Ba3Cr2O8 [R-3m]
functional: r2SCAN+rVV10
calculated energy band gap: 0.2 eV

alpha-CsCl [Pm-3m]
functional: r2SCAN+rVV10
remark: of the electrons alone, at long wavelengths
RI: 1.67
birefringence Δn: 0.000
observed: refractive index 1.61

triclinic WCuO4
functional: revTPSS
remark: in its own antiferromagnetic order
net spin moment: 0.0 Bohr magnetons per atom

LiI [Fm-3m]
functional: optB88-vdW
polycrystalline shear modulus G: 14.2 GPa
E (polycrystalline average): 35.0 GPa
Poisson coefficient ν in the isotropic approximation: 0.234
c11: 38.4 GPa
c12: 13.6 GPa
c13: 13.6 GPa
observed: shear modulus 10.89 GPa (rock salt, single crystal, 295 K, Hill average of single-crystal constants, ultrasonic pulse), Young's modulus 27.45 GPa (NaCl structure, polycrystal, 298 K, Voigt-Reuss-Hill average of single-crystal constants, from single-crystal elastic constants), Poisson's ratio 0.261 (rock salt, single crystal, 295 K, Hill average of single-crystal constants, ultrasonic pulse), C11 29.07 GPa (NaCl structure, single crystal, 298 K, adiabatic, ultrasonic), C12 14 GPa (300 K)

CsCl-type CsI, on the r2SCAN+rVV10 structure
functional: HSE06 with spin-orbit coupling
calculated energy band gap: 4.7 eV
observed: band gap 6.2 eV

tetragonal Na3PS4 [P-421c]
functional: BLYP
average volume per atom: 23 Å3/atom
observed: volume 21.44 Å³/atom (300 K, diffraction)

Heusler GaMnRu2 [Fm-3m]
functional: RPBE
ΔEf: -0.3 eV atom⁻¹

AlSb
functional: PBE+D3
ε∞: 11.6
observed: electronic permittivity 10.24 (zincblende, from refractive index)

monoclinic WCaSr2O6, on the r2SCAN structure
functional: r2SCAN's gap plus its shift to 300 K, by r2SCAN's harmonic phonons, and in part a learned potential's expansion of a structure that it relaxed and DFT didn't
calculated energy band gap: 2.8 eV
observed: band gap 3.51 eV (double perovskite, powder, optical gap quoted from earlier work)

In4Ba5Te4S7 [Imm2]
functional: PBE+D3
a-axis length: 4.377 angstrom
b lattice parameter: 38.909 angstrom
c lattice constant: 7.320 angstrom
observed: a = 4.376, b = 39.11, c = 7.345 Å (293 K, diffraction, on the paper's own axes)

Au2Hf [I4/mmm]
functional: PET-OMat (a learned potential that was trained on PBE), at its own relaxed structure and not DFT's
ΔEf: -0.6 eV atom⁻¹

AlNdO3 [R-3c]
functional: HSEsol
ε∞: 4.10